Relaxed structures from a DFT study of Ti on Al's site in LaAlO3 (R-3c)

They can include metastable forms and reference structures, such as a clean host or a free molecule. Learned potentials proposed many of the starting structures, and made any amorphous part.

A periodic cell (Al15La16O48Ti, charge +1), relaxed in r2SCAN:
80
Lattice="-5.3688 3.0997 8.7405 -5.3688 -3.0997 -8.7405 0 -6.1993 8.7405" pbc="T T T"
La -5.369 -3.097 -5.411
Al -2.685 -1.55 -4.369
O -5.22 -4.644 -3.28
O -6.781 -2.45 -3.276
O -4.097 -2.195 -3.269
Al -5.369 -3.099 -2.186
La -5.363 -6.14 -1.109
O -6.647 -3.995 -1.101
O -3.963 -3.761 -1.094
La -8.006 -1.583 -1.108
O -5.506 -1.556 -1.088
La -2.739 -1.571 -1.108
Al -2.686 -4.65 0.001
Al -5.37 0 0.001
Ti -0.001 0 0
O -5.173 -7.719 1.106
O -6.776 -5.566 1.078
O -4.094 -5.272 1.113
O -7.889 -3.108 1.1
La -5.371 -3.101 1.104
O -2.521 -3.079 1.072
O -9.468 -0.951 1.111
O -4.116 -0.904 1.106
O -6.8 -0.64 1.085
O -1.458 -0.613 1.121
Al -5.366 -6.179 2.2
Al -8.038 -1.564 2.201
Al -2.705 -1.557 2.201
O -6.638 -7.123 3.258
O -3.953 -6.831 3.294
O -5.54 -4.651 3.287
La -8.051 -4.645 3.283
La -2.688 -4.647 3.284
O -9.312 -2.469 3.288
O -3.951 -2.477 3.274
O -6.627 -2.186 3.282
O -1.258 -2.188 3.266
O -8.22 0 3.271
La -5.368 -0.004 3.283
O -2.854 -0.012 3.3
Al -5.37 -3.1 4.371
Al -0.001 -3.1 4.371
Al -2.685 1.55 4.371
O -7.885 -6.188 5.442
O -6.786 0.632 5.448
La -5.372 -6.198 5.46
O -2.519 -6.2 5.471
O -9.481 -4.012 5.476
O -4.113 -4.015 5.46
O -6.788 -3.723 5.468
O -1.428 -3.73 5.456
La -8.051 -1.553 5.459
La -2.69 -1.555 5.459
O -5.199 -1.55 5.455
O -4.101 0.923 5.484
Al -8.034 -4.643 6.541
Al -2.702 -4.636 6.542
Al -5.374 -0.022 6.542
O -9.281 -5.587 7.621
O -6.623 -5.295 7.637
O -1.272 -5.247 7.631
La -5.368 -3.098 7.637
O -2.85 -3.091 7.642
O -6.646 -0.928 7.63
O -5.565 1.519 7.636
O -3.94 -5.559 7.657
O -8.218 -3.121 7.67
O -3.962 -0.634 7.664
Al -2.686 -1.55 8.742
O -5.233 -4.644 9.831
O -6.776 -2.439 9.836
O -4.093 -2.205 9.843
La -8.001 -4.628 9.851
La -2.732 -4.617 9.85
La -5.375 -0.06 9.851
Al -5.37 -3.1 10.928
O -6.641 -4.006 12.012
O -3.959 -3.751 12.019
O -5.521 -1.556 12.023
La -5.37 -3.102 14.152

A periodic cell (Al15La16O48Ti, charge -1, atomic moments summing to 1.7 μB), relaxed in r2SCAN with forces of up to 0.16 eV/Å left:
80
Lattice="-5.3688 3.0997 8.7405 -5.3688 -3.0997 -8.7405 0 -6.1993 8.7405" pbc="T T T"
La -5.381 -3.075 -5.464
Al -2.685 -1.55 -4.37
O -6.775 -2.485 -3.295
O -4.098 -2.294 -3.344
O -5.269 -4.717 -3.179
Al -5.353 -3.102 -2.18
O -5.463 -1.49 -1.182
La -5.383 -6.196 -1.089
O -3.939 -3.699 -1.065
La -8.037 -1.552 -1.109
La -2.647 -1.524 -1.067
O -6.627 -3.911 -1.024
Al -2.685 -4.65 0.001
Al -5.369 -0.001 0.001
Ti -0.001 -0.001 0.002
O -4.109 -5.372 1.029
O -6.806 -0.726 1.001
O -6.8 -5.611 1.054
La -5.377 -3.105 1.088
O -9.422 -1.057 1.106
O -4.157 -0.955 1.11
O -1.542 -0.71 1.084
O -7.909 -3.198 1.213
O -2.581 -3.165 1.186
O -5.265 -7.756 1.308
Al -5.375 -6.169 2.214
Al -8.031 -1.566 2.201
Al -2.713 -1.557 2.211
O -5.496 -4.56 3.17
O -8.183 0.085 3.162
O -2.802 0.062 3.216
La -8.056 -4.651 3.282
La -2.668 -4.645 3.279
O -6.61 -2.116 3.307
O -1.242 -2.143 3.292
La -5.37 0.021 3.274
O -6.653 -6.988 3.364
O -3.951 -6.755 3.355
O -9.288 -2.384 3.38
O -3.929 -2.386 3.369
Al -5.37 -3.1 4.371
Al -0.001 -3.1 4.371
Al -2.685 1.55 4.371
O -9.497 -4.057 5.449
O -4.13 -4.083 5.437
O -6.81 -3.814 5.374
O -1.451 -3.818 5.362
O -6.788 0.556 5.388
O -4.085 0.787 5.379
O -7.936 -6.262 5.527
La -5.367 -6.221 5.468
La -8.071 -1.556 5.464
La -2.68 -1.55 5.46
O -2.554 -6.285 5.581
O -5.243 -1.639 5.572
Al -8.027 -4.643 6.531
Al -2.708 -4.634 6.541
Al -5.364 -0.031 6.529
O -5.475 1.557 7.434
O -2.831 -3.002 7.53
O -6.582 -5.244 7.633
O -1.317 -5.143 7.635
O -8.159 -3.036 7.557
O -9.199 -5.491 7.658
O -3.934 -5.472 7.742
La -5.364 -3.092 7.656
O -6.631 -0.827 7.712
O -3.938 -0.588 7.687
Al -2.685 -1.55 8.741
La -8.096 -4.679 9.809
O -6.801 -2.502 9.809
O -4.112 -2.288 9.766
La -5.356 -0.003 9.829
O -5.278 -4.71 9.923
La -2.703 -4.646 9.852
Al -5.386 -3.098 10.923
O -5.469 -1.482 11.92
O -3.963 -3.714 12.036
O -6.641 -3.907 12.085
La -5.356 -3.126 14.203

A periodic cell (Al15La16O48Ti, atomic moments summing to 0.9 μB), relaxed in r2SCAN with forces of up to 0.22 eV/Å left:
80
Lattice="-5.3688 3.0997 8.7405 -5.3688 -3.0997 -8.7405 0 -6.1993 8.7405" pbc="T T T"
La -5.379 -3.099 -5.505
O -5.228 -4.646 -3.291
O -6.777 -2.442 -3.283
O -4.091 -2.201 -3.271
Al -5.37 -3.103 -2.203
La -5.366 -6.166 -1.088
O -6.65 -4 -1.113
O -3.968 -3.771 -1.102
La -8.022 -1.58 -1.092
O -5.504 -1.563 -1.091
La -2.719 -1.568 -1.092
Al -2.687 -4.653 -0.001
Al -5.371 -0.004 -0.001
Ti -0.003 -0.004 -0.001
O -5.138 -7.657 1.113
O -6.776 -5.566 1.065
O -4.087 -5.239 1.132
O -7.861 -3.131 1.112
La -5.37 -3.105 1.105
O -2.517 -3.078 1.052
O -9.436 -1.013 1.11
O -4.148 -0.919 1.119
O -6.802 -0.643 1.074
O -1.53 -0.61 1.13
Al -5.364 -6.169 2.2
Al -8.034 -1.575 2.197
Al -2.717 -1.563 2.198
O -6.648 -7.127 3.245
O -3.958 -6.815 3.315
La -8.066 -4.661 3.285
La -2.676 -4.656 3.284
O -5.569 -4.65 3.291
O -9.298 -2.486 3.299
O -3.945 -2.506 3.269
O -6.616 -2.172 3.282
O -1.257 -2.201 3.252
O -8.23 0 3.26
La -5.373 0.007 3.281
O -2.872 -0.028 3.32
Al -5.37 -3.102 4.371
Al -0.002 -3.105 4.37
Al -8.055 1.545 4.369
Al -2.686 1.545 4.369
O -7.873 -6.179 5.418
O -1.445 -3.72 5.441
O -5.173 -1.555 5.449
O -6.783 0.608 5.424
La -5.374 -6.215 5.456
O -2.516 -6.207 5.478
O -9.486 -4.007 5.488
O -4.126 -4.039 5.455
O -6.798 -3.702 5.468
La -8.065 -1.551 5.453
La -2.681 -1.545 5.452
O -4.095 0.922 5.493
Al -8.025 -4.645 6.541
Al -2.709 -4.633 6.542
Al -5.377 -0.037 6.54
O -9.212 -5.597 7.61
O -6.593 -5.289 7.618
O -1.307 -5.193 7.631
La -5.37 -3.104 7.632
O -2.878 -3.077 7.629
O -6.654 -0.97 7.608
O -5.602 1.45 7.628
O -3.94 -5.568 7.665
O -8.223 -3.129 7.687
O -3.965 -0.641 7.675
Al -2.686 -1.554 8.74
La -8.015 -4.642 9.829
O -5.235 -4.645 9.831
La -2.721 -4.627 9.833
O -6.773 -2.436 9.84
La -5.373 -0.043 9.829
O -4.091 -2.209 9.852
Al -5.372 -3.105 10.941
O -6.651 -4.006 12.011
O -3.967 -3.766 12.025
O -5.516 -1.563 12.032
La -5.368 -3.106 14.249

A periodic cell (Al15La16O48Ti, charge -3), relaxed in r2SCAN with forces of up to 0.17 eV/Å left:
80
Lattice="-5.3688 3.0997 8.7405 -5.3688 -3.0997 -8.7405 0 -6.1993 8.7405" pbc="T T T"
La -5.405 -3.076 -5.496
O -5.293 -4.63 -3.316
O -6.69 -2.341 -3.31
O -4.006 -2.275 -3.239
Al -5.352 -3.103 -2.199
La -5.395 -6.205 -1.077
O -6.7 -3.931 -1.144
O -4.026 -3.865 -1.087
La -8.04 -1.571 -1.125
O -5.41 -1.576 -1.075
La -2.675 -1.513 -1.085
O -2.603 -3.061 1.034
O -9.294 -0.863 1.039
O -5.361 -7.641 1.119
O -6.718 -5.416 1.076
O -4.025 -5.332 1.148
O -7.963 -3.104 1.07
La -5.379 -3.095 1.077
O -4.049 -0.791 1.08
O -6.682 -0.735 1.133
O -1.438 -0.673 1.199
Al -5.379 -6.161 2.203
Al -8.028 -1.569 2.186
Al -2.713 -1.557 2.194
O -6.734 -7.006 3.246
O -9.404 -2.386 3.215
O -4.036 -2.402 3.213
O -4.039 -6.937 3.307
La -8.058 -4.661 3.256
O -5.456 -4.659 3.309
La -2.666 -4.657 3.272
O -6.719 -2.3 3.305
O -1.352 -2.309 3.289
O -8.135 -0.012 3.276
La -5.365 0.009 3.259
O -2.778 -0.027 3.321
Al -5.369 -3.1 4.361
O -7.961 -6.173 5.398
O -2.604 -6.186 5.441
O -9.382 -3.888 5.429
O -4.019 -3.9 5.419
La -8.073 -1.539 5.448
O -5.281 -1.543 5.415
O -6.697 0.736 5.412
La -5.373 -6.214 5.461
O -6.701 -3.799 5.512
O -1.333 -3.814 5.503
La -2.671 -1.536 5.461
O -4.003 0.802 5.472
Al -8.026 -4.643 6.527
Al -2.708 -4.63 6.534
Al -5.358 -0.039 6.517
O -9.3 -5.518 7.527
O -4.056 -5.465 7.586
O -6.69 -5.41 7.641
O -2.771 -3.096 7.649
O -6.712 -0.864 7.573
O -4.016 -0.785 7.643
O -5.37 1.439 7.603
O -1.444 -5.337 7.681
O -8.135 -3.135 7.685
La -5.358 -3.104 7.654
Al -5.369 -6.2 8.731
Al -2.683 -1.55 8.73
Al -8.052 -1.549 8.731
La -8.06 -4.686 9.804
O -5.326 -4.627 9.799
La -2.698 -4.626 9.84
O -6.713 -2.335 9.811
La -5.343 0 9.796
O -4.035 -2.267 9.868
Al -5.385 -3.097 10.919
O -6.731 -3.924 11.959
O -4.047 -3.859 12.029
O -5.443 -1.57 12.036
Al -8.053 -4.65 13.101
Al -2.685 -4.65 13.1
Al -5.368 0 13.1
La -5.334 -3.126 14.223
Ti -5.368 -3.102 17.471

A periodic cell (Al15La16O48Ti, charge -3, atomic moments summing to 1.7 μB), relaxed in r2SCAN with forces of up to 0.22 eV/Å left:
80
Lattice="-5.3688 3.0997 8.7405 -5.3688 -3.0997 -8.7405 0 -6.1993 8.7405" pbc="T T T"
La -5.39 -3.082 -5.457
Al -2.685 -1.55 -4.369
O -5.284 -4.663 -3.251
O -6.732 -2.396 -3.282
O -4.051 -2.275 -3.27
Al -5.352 -3.103 -2.173
La -5.388 -6.227 -1.074
O -6.668 -3.931 -1.085
O -3.981 -3.792 -1.075
La -8.048 -1.556 -1.115
O -5.441 -1.544 -1.1
La -2.643 -1.519 -1.073
Al -2.686 -4.65 0.001
Al -5.37 0 0.001
Ti -0.001 0 0.001
O -6.761 -5.493 1.088
O -4.062 -5.345 1.109
O -7.952 -3.129 1.122
La -5.371 -3.106 1.075
O -2.595 -3.105 1.108
O -9.356 -0.922 1.133
O -4.09 -0.855 1.106
O -6.734 -0.723 1.092
O -5.316 -7.683 1.219
O -1.474 -0.691 1.191
Al -5.38 -6.163 2.218
Al -8.026 -1.565 2.209
Al -2.712 -1.559 2.217
O -6.697 -7.009 3.304
O -3.997 -6.869 3.325
La -8.07 -4.66 3.269
La -2.668 -4.655 3.276
O -5.47 -4.625 3.268
O -9.347 -2.393 3.302
O -3.994 -2.398 3.284
O -6.664 -2.233 3.298
O -1.306 -2.247 3.302
O -8.138 0.017 3.263
La -5.373 0.027 3.277
O -2.789 0.003 3.301
Al -5.37 -3.1 4.371
Al -0.001 -3.099 4.371
Al -2.685 1.55 4.371
O -7.948 -6.201 5.44
O -9.433 -3.954 5.439
O -4.076 -3.965 5.445
O -1.389 -3.81 5.441
O -6.743 0.667 5.417
O -4.039 0.806 5.44
La -5.364 -6.22 5.472
O -2.6 -6.216 5.478
O -6.747 -3.8 5.457
O -5.269 -1.576 5.475
La -8.075 -1.541 5.468
La -2.666 -1.544 5.469
Al -8.027 -4.641 6.526
Al -2.714 -4.634 6.533
Al -5.36 -0.037 6.524
O -9.268 -5.506 7.549
O -5.424 1.482 7.525
O -6.65 -5.345 7.637
O -1.383 -5.276 7.608
O -8.145 -3.095 7.634
O -2.788 -3.07 7.618
O -6.676 -0.857 7.634
O -4.004 -5.478 7.652
La -5.367 -3.101 7.669
O -3.978 -0.708 7.653
Al -2.685 -1.55 8.741
La -8.099 -4.684 9.814
O -5.299 -4.656 9.844
O -6.758 -2.407 9.818
O -4.074 -2.265 9.826
La -5.352 0.034 9.817
La -2.695 -4.639 9.857
Al -5.386 -3.097 10.916
O -6.691 -3.922 12.011
O -4.006 -3.802 12.023
O -5.455 -1.537 11.994
La -5.347 -3.128 14.198

A periodic cell (Al39La40O120Ti, charge +1), relaxed in r2SCAN:
200
Lattice="-2.6844 -4.6495 13.1107 8.0532 7.7492 8.7405 -13.4219 1.5498 4.3702" pbc="T T T"
Ti 0 0 0
La -5.377 0 3.284
O -2.857 -0.005 3.289
La 0.001 -0.001 3.339
O -1.262 2.176 3.268
O 1.424 2.472 3.285
Al -2.688 1.549 4.373
Al -8.049 1.552 4.37
La -2.692 -1.552 5.47
O -6.793 0.639 5.466
O -1.421 0.636 5.463
O -9.482 0.915 5.458
O -4.109 0.921 5.467
O 1.259 0.913 5.463
O -7.9 3.103 5.464
La -5.369 3.101 5.466
O -2.52 3.101 5.457
La -0.003 3.104 5.47
O 2.846 3.099 5.463
Al -5.368 0.001 6.555
Al -0.001 0 6.565
Al -2.685 4.649 6.556
Al 2.677 4.644 6.552
O -6.628 -0.914 7.65
O -3.943 -0.635 7.644
O -5.531 1.548 7.65
O -0.162 1.548 7.65
O -10.905 1.551 7.643
La -2.687 1.551 7.646
O -9.317 3.736 7.643
O -3.947 3.732 7.642
O 1.418 3.735 7.645
O -6.632 4.012 7.65
O -1.265 4.012 7.649
O 4.1 4.007 7.648
La 5.311 6.174 7.628
O -1.26 -0.917 7.65
O -9.307 -0.633 7.651
La -8.045 1.548 7.654
Al -8.053 -1.55 8.74
Al -2.685 -1.547 8.739
Al -10.738 3.101 8.743
Al -5.366 3.098 8.738
Al -0.001 3.099 8.739
O -1.426 -2.466 9.84
O -4.113 -2.178 9.827
O -13.262 0.004 9.83
La -10.733 -0.003 9.84
O -7.892 -0.001 9.835
La -5.374 0.006 9.828
O -2.523 0 9.836
La 0.006 0.01 9.829
O -9.475 2.186 9.83
O -4.103 2.187 9.83
O 1.265 2.19 9.831
O -6.789 2.465 9.836
O -1.419 2.463 9.835
La -8.057 4.642 9.83
O -5.199 4.645 9.827
La -2.679 4.643 9.826
O 0.159 4.649 9.831
La 2.676 4.643 9.835
O -1.423 6.837 9.837
O 3.937 6.832 9.838
O 1.26 7.11 9.828
O 6.594 7.13 9.855
Al -5.387 -3.085 10.91
Al -8.054 1.55 10.927
Al -2.684 1.559 10.922
Al 2.684 1.55 10.925
Al -5.372 6.176 10.909
Al 0.008 6.195 10.921
Al 5.346 6.19 10.941
O -3.955 -3.698 12
O -10.897 -1.552 12.022
O -0.167 -1.558 12.027
La -13.416 -1.549 12.01
La -8.062 -1.545 12.014
O -5.538 -1.544 12.015
La -2.68 -1.487 11.998
O -9.317 0.635 12.014
O -3.951 0.645 12.016
O 1.418 0.632 12.012
O -11.999 0.913 12.017
O -6.636 0.915 12.024
O -1.268 0.908 12.018
La -10.737 3.099 12.02
O -8.219 3.095 12.023
La -5.37 3.088 12.015
O -2.844 3.104 12.014
La 0.001 3.099 12.019
O 2.52 3.095 12.021
O -6.634 5.271 12.009
O -1.265 5.293 12.015
O 4.104 5.274 12.019
O -3.952 5.568 12.024
O 1.422 5.558 12.016
O -5.561 7.721 12.003
La -2.632 7.712 11.999
O -0.15 7.748 12.017
Al -10.736 0.004 13.109
Al -5.372 0.003 13.111
Al 0.001 0.005 13.111
Al -8.055 4.645 13.109
Al -2.681 4.647 13.11
Al 2.683 4.646 13.111
La -10.729 -3.1 14.197
O -7.902 -3.098 14.204
La -5.421 -3.062 14.223
O -2.491 -3.071 14.218
O -9.476 -0.908 14.205
O -4.101 -0.918 14.197
O -12.157 -0.624 14.202
O -6.788 -0.644 14.206
O -1.419 -0.622 14.212
O -5.209 1.546 14.207
O -10.573 1.555 14.199
La -8.054 1.55 14.201
La -2.681 1.561 14.208
O 0.166 1.554 14.199
La 2.682 1.551 14.201
O -6.785 3.741 14.203
O -1.417 3.735 14.197
O 3.946 3.736 14.204
O -9.471 4.018 14.209
O -4.102 4.004 14.205
O 1.264 4.015 14.207
La -5.373 6.136 14.223
O -7.886 6.208 14.194
O -2.515 6.193 14.207
La 0.009 6.194 14.207
O 2.844 6.202 14.199
O -4.098 8.348 14.221
Al -13.399 -1.54 15.279
Al -8.061 -1.545 15.3
Al -2.681 -1.527 15.313
Al -5.369 3.09 15.299
Al 0.001 3.1 15.295
Al -2.666 7.735 15.311
O -14.647 -2.48 16.366
O -9.313 -2.461 16.393
O -11.99 -2.182 16.383
O -6.63 -2.187 16.384
La -10.729 0.008 16.385
O -8.212 0.001 16.39
La -5.375 0.008 16.396
O -2.854 0.005 16.395
La 0.005 0.007 16.392
O -6.635 2.186 16.386
O -1.264 2.184 16.385
O -9.318 2.46 16.389
O -3.949 2.462 16.392
O 1.422 2.464 16.391
La -8.06 4.641 16.39
O -5.53 4.649 16.384
La -2.679 4.644 16.394
O 5.209 4.646 16.391
O -0.161 4.65 16.386
La 2.68 4.653 16.382
O -3.94 6.827 16.394
O -6.627 7.116 16.381
Al 2.685 1.548 17.478
Al -8.053 1.551 17.482
Al -2.687 1.552 17.484
Al -5.369 6.197 17.482
La -13.363 -1.523 18.593
O -12.153 0.643 18.572
O -6.788 0.638 18.572
O -1.422 0.638 18.571
O -9.472 0.915 18.576
O -4.106 0.917 18.58
O 1.264 0.914 18.578
O -7.891 3.102 18.571
La -5.366 3.098 18.575
O -2.523 3.102 18.572
La -0.008 3.101 18.568
O 2.852 3.099 18.579
O -4.111 5.284 18.577
O 1.254 5.282 18.57
O -6.793 5.567 18.571
O -1.425 5.564 18.572
Al -10.729 0.006 19.669
Al -8.053 4.65 19.656
Al -2.685 4.649 19.666
La -8.052 1.546 20.751
O -5.534 1.548 20.764
La -2.686 1.549 20.756
O -0.154 1.547 20.757
O -10.899 1.551 20.758
O -9.312 3.737 20.758
O -3.945 3.728 20.754
O 1.429 3.735 20.763
O -6.633 4.013 20.758
O -1.26 4.01 20.755
Al -5.366 3.1 21.849
Al -0.004 3.098 21.851
O -9.477 2.177 22.936
La -8.053 4.651 22.881
O -5.196 4.655 22.932
O -6.791 2.474 22.954

A periodic cell (Al39La40O120Ti, charge -1, atomic moments summing to 1.7 μB), relaxed in r2SCAN:
200
Lattice="-2.6844 -4.6495 13.1107 8.0532 7.7492 8.7405 -13.4219 1.5498 4.3702" pbc="T T T"
Ti 0 0 0
La -0.02 0.02 3.248
La -5.376 0.005 3.283
O -2.875 0.014 3.298
O -1.278 2.236 3.329
O 1.426 2.519 3.329
Al -8.041 1.552 4.37
Al -2.695 1.558 4.386
O -9.456 0.89 5.442
La -2.679 -1.548 5.466
O -6.789 0.62 5.463
O -1.429 0.627 5.466
O -4.12 0.916 5.46
O 1.258 0.895 5.45
O -7.89 3.081 5.494
La -5.368 3.102 5.468
O -2.545 3.085 5.504
La -0.002 3.094 5.466
O 2.856 3.074 5.509
Al -5.366 0.004 6.559
Al 0 0 6.554
Al -2.684 4.649 6.555
Al 2.692 4.649 6.558
O -3.932 -0.61 7.643
O -10.896 1.575 7.62
La -8.055 1.564 7.646
O -5.531 1.57 7.631
La -2.683 1.554 7.65
O -0.152 1.567 7.626
O -6.615 -0.901 7.672
O -1.255 -0.895 7.668
O -9.292 -0.604 7.665
O -9.312 3.757 7.67
O -3.946 3.761 7.671
O 1.427 3.753 7.667
O -6.631 4.035 7.659
O -1.259 4.024 7.657
O 4.113 4.043 7.663
La 5.392 6.228 7.671
Al -8.053 -1.55 8.74
Al -2.687 -1.55 8.741
Al -10.74 3.103 8.742
Al -5.37 3.099 8.742
Al 0.002 3.096 8.742
O -1.429 -2.48 9.821
O -4.141 -2.18 9.784
La -10.75 0.003 9.829
La -5.37 0.006 9.833
La -0.009 -0.001 9.835
O -9.48 2.159 9.821
O -4.106 2.166 9.823
O 1.259 2.169 9.827
O -6.799 2.446 9.818
O -1.424 2.441 9.816
La -8.058 4.649 9.836
La -2.679 4.643 9.833
La 2.684 4.643 9.828
O -1.422 6.812 9.826
O 1.238 7.097 9.8
O -13.27 -0.021 9.863
O -7.888 -0.024 9.87
O -2.529 -0.018 9.862
O -5.204 4.611 9.86
O 0.157 4.627 9.855
O 3.889 6.809 9.855
O 6.503 7.116 9.88
Al -5.401 -3.078 10.908
Al -2.683 1.547 10.927
Al 2.684 1.55 10.926
Al -8.057 1.551 10.927
Al -5.365 6.16 10.896
Al 0.009 6.193 10.92
Al 5.336 6.192 10.95
O -5.524 7.677 11.899
O -4.027 -3.614 11.994
La -2.701 -1.558 12.034
O -10.896 -1.537 11.997
La -8.066 -1.548 12.017
O -5.574 -1.492 11.97
O -0.154 -1.53 11.992
O -9.315 0.649 12.036
O -3.948 0.66 12.038
O 1.428 0.652 12.033
O -11.993 0.931 12.02
O -1.254 0.933 12.026
O -6.637 0.958 12.039
La -10.74 3.102 12.016
O -8.231 3.117 11.993
La -5.363 3.101 12.022
O -2.832 3.11 11.992
La 0.007 3.095 12.02
O 2.529 3.113 11.997
O -6.628 5.27 12.023
O -1.244 5.297 12.035
O 4.115 5.286 12.047
O -3.922 5.559 12.019
O 1.435 5.576 12.018
La -2.654 7.724 12.006
O -0.138 7.76 11.992
Al -10.741 0.003 13.11
Al -5.383 0.013 13.11
Al 0.002 -0.002 13.113
Al -2.67 4.637 13.112
Al 2.688 4.646 13.112
Al -8.055 4.652 13.109
O -7.915 -3.111 14.229
La -5.399 -3.074 14.216
O -9.489 -0.927 14.203
O -4.131 -0.909 14.202
O -12.168 -0.636 14.175
O -6.81 -0.647 14.187
O -1.424 -0.621 14.199
O -10.582 1.536 14.225
O -5.221 1.539 14.23
La -2.689 1.548 14.2
O 0.178 1.532 14.229
La 2.687 1.547 14.205
La -8.062 1.555 14.202
O -6.799 3.716 14.195
O -1.416 3.692 14.183
O 3.94 3.719 14.202
O -9.481 3.998 14.189
O -4.106 3.989 14.184
O 1.261 4.001 14.185
O -7.9 6.18 14.23
La -5.353 6.207 14.188
La 0.013 6.197 14.205
O 2.843 6.186 14.225
O -4.026 8.264 14.228
O -2.529 -3.028 14.323
O -2.478 6.141 14.251
Al -13.389 -1.543 15.271
Al -8.062 -1.543 15.301
Al -2.689 -1.51 15.325
Al -5.37 3.103 15.295
Al 0.005 3.098 15.294
Al -2.652 7.727 15.314
O -14.556 -2.467 16.341
O -9.292 -2.447 16.421
O -11.942 -2.16 16.366
O -6.631 -2.162 16.395
La -10.737 0.005 16.394
O -8.21 0.022 16.367
La -5.375 0.007 16.389
O -2.849 0.039 16.361
La 0.006 0.001 16.385
O -6.63 2.209 16.406
O -1.254 2.204 16.404
O -9.312 2.48 16.395
O -3.946 2.484 16.399
O 1.427 2.49 16.4
La -2.682 4.644 16.389
La 2.697 4.648 16.392
La -8.045 4.651 16.387
O -5.524 4.668 16.36
O -0.165 4.673 16.351
O 5.218 4.67 16.359
O -3.912 6.829 16.437
O -6.624 7.129 16.4
Al 2.688 1.547 17.479
Al -8.055 1.553 17.48
Al -2.683 1.55 17.479
Al -5.366 6.199 17.48
La -13.446 -1.578 18.548
O -1.438 5.551 18.55
O -12.166 0.606 18.558
O -6.794 0.625 18.565
O -1.422 0.614 18.562
O -9.48 0.896 18.554
O -4.107 0.888 18.551
O 1.259 0.892 18.551
O -7.901 3.083 18.596
La -5.369 3.097 18.572
O -2.522 3.079 18.59
La 0.002 3.087 18.575
O 2.842 3.075 18.6
O -4.121 5.259 18.578
O 1.239 5.253 18.556
O -6.798 5.545 18.553
Al -10.745 0 19.664
Al -8.053 4.65 19.667
Al -2.687 4.646 19.662
O -10.909 1.576 20.713
O -5.508 1.565 20.717
O -0.163 1.568 20.728
La -2.684 1.547 20.753
La -8.051 1.555 20.755
O -3.932 3.733 20.762
O -9.311 3.754 20.771
O 1.403 3.76 20.78
O -6.624 4.023 20.755
O -1.264 4.03 20.759
La -5.373 6.198 20.755
Al -5.358 3.092 21.835
Al -0.012 3.097 21.851
O -9.479 2.13 22.892
O -6.775 2.413 22.893
O -5.178 4.636 22.923
La -2.677 4.644 22.938
La -8.034 4.629 22.973
